Computed values

Calculations on YAg7Al5 (Imm2) with DFT (r2SCAN) yield a cell volume per atom of 17 Å3/atom. Calculations on cubic Sr₄As₂Te (Fd3̄m, no. 227) with r²SCAN+rVV10 yield a cell volume per atom of 41 Å3/atom. Calculations on monoclinic intermetallic Mg₁₇AgAl₁₁ (Cm, no. 8) with DFT (r2SCAN) yield a cell volume per atom of 20 Å3/atom. Calculations on tetragonal calcium nickel antimonide (CaNi₂Sb₂) (P4/nmm, no. 129) with DFT (r2SCAN) yield a cell volume per atom of 20 Å3/atom. With DFT (r2SCAN), we obtain for Ta5WMn4 (P4/mmm) a cell volume per atom of 15 Å3/atom. Calculations on Ca3Rh3Zn (Cmcm) with DFT (r2SCAN) yield a cell volume per atom of 21 Å3/atom. Calculations on BaSn5Te6 (C2/m) with r²SCAN+rVV10 yield a cell volume per atom of 34 Å3/atom. Calculations on rhombohedral Tl₂GeTe₃O₁₂ (R3̄m, no. 166) with DFT (r2SCAN) yield a cell volume per atom of 14 Å3/atom. Calculations on CsCuMnCl5 (C2/c) with r²SCAN+U+rVV10 yield a cell volume per atom of 27 Å3/atom. Calculations on monoclinic sodium scandium indium oxide (Na₃Sc₂InO₆) (C2/m, no. 12) with DFT (r2SCAN) yield a cell volume per atom of 12 Å3/atom. Calculations on hexagonal intermetallic Ca₂MgZn₃ (P6₃/mmc, no. 194) with DFT (r2SCAN) yield a cell volume per atom of 22 Å3/atom. Calculations on orthorhombic intermetallic MoPdPt (Pmmn, no. 59) with DFT (r2SCAN) yield a cell volume per atom of 15 Å3/atom. With DFT (r2SCAN), we obtain for orthorhombic intermetallic Co₃Ir (Pmmm, no. 47) a cell volume per atom of 12 Å3/atom. With r²SCAN+rVV10, we obtain for monoclinic GaSbCl₆ (P2₁/c, no. 14) a cell volume per atom of 28 Å3/atom. Experimentally, it has a volume of 29.48 Å³/atom (diffraction). With DFT (r2SCAN), we obtain for orthorhombic terbium palladium germanide (TbPdGe₂) (Immm, no. 71) a cell volume per atom of 19 Å3/atom. With DFT (r2SCAN), we obtain for tetragonal magnesium titanium molybdenum oxide (MgTiMoO₆) (P4₂nm, no. 102) a cell volume per atom of 11 Å3/atom.